First-principles data

In1 P1, +3% biaxial strain in the (001) plane, other dimensions held by DFT-PBEsol -> minimum optical phonon frequency ω_min at the Γ point (imaginary modes negative) 274.3 cm⁻¹
VFe [Pm-3m] by DFT-r2SCAN (remark: doubtful) -> magnetic moment per atom 0.39 Bohr magnetons per atom [experimental value: net moment 0.41 μB/atom (roughly)]
Ga-I, +0.5% biaxial strain in the (100) plane by DFT-PBEsol (remark: doubtful: the k-mesh, or the interpolation on it, may be too coarse) -> atomic volume 19.5 Å3/atom [experimental value: unstrained Ga (Cmce): volume 19.47 Å³/atom (diffraction)]
tetragonal Fe1 Mn1 Ni6 [No. 123], -2% biaxial strain in the (001) plane by MEAM (force field) -> E_strained − E_unstrained 7.414 meV per atom, average in-plane stress (tensile positive) -5.454 GPa
GaAlAsSb [P3m1] by PBE+D3 -> atomic volume 26.5 Å3/atom
orthorhombic ordered W0.25Mo0.75S2 [No. 25], +1.8% shear strain between [100] and [010] by GFN1-xTB (tight binding) (remark: doubtful: it relaxed to a cell whose proportions differ from the given one's by over 8%) -> E_strained − E_unstrained 0.146 meV per atom, τ 0.147 GPa
monoclinic I2 O5 [No. 14], +3% biaxial strain in the (010) plane by MACE-MPA-0 (machine-learned potential) -> E_strained − E_unstrained 3.958 meV per atom, average in-plane stress (tensile positive) 1.132 GPa
rhombohedral Cd1 Pb1 Se1 Te1 [No. 160] by DFT-PBEsol -> atomic volume 27.6 Å3/atom
orthorhombic Al2 Cu1 [No. 65] by DFT-PBEsol -> density 4.559 g/cm³, mean nearest-neighbour distance 2.683 angstrom, lattice parameter along the a axis 3.880 angstrom, length of lattice vector b 11.63 angstrom, c 3.792 angstrom, avg. NN distance at the Al site (12 neighbors) 2.726 angstrom [experimental value: Al2 Cu1 (θ, I4/mcm): density 4.36 g/cm³]
tetragonal Co2 Ru3 Si10 [No. 139] by r2SCAN+rVV10 -> atomic volume 13.8 Å3/atom
columbite TiO2, +2% uniaxial strain along [010] by vdW-DF-cx -> hole conductivity effective mass (directional harmonic mean) 1.120 mₑ [experimental value: unstrained TiO2 (anatase, I41/amd): hole mass 0.8 m_e (298 K)]
Ti2MoCN2 [P-3m1], +2.4% uniaxial strain along [1-100] by DFT-r2SCAN -> lattice parameter along the a axis 3.067 angstrom, c 14.96 angstrom, density 6.412 g/cm³, mean nearest-neighbour distance 2.126 angstrom, d_min(N–first shell) 2.110 angstrom, first-shell N bond distance (max.) 2.269 angstrom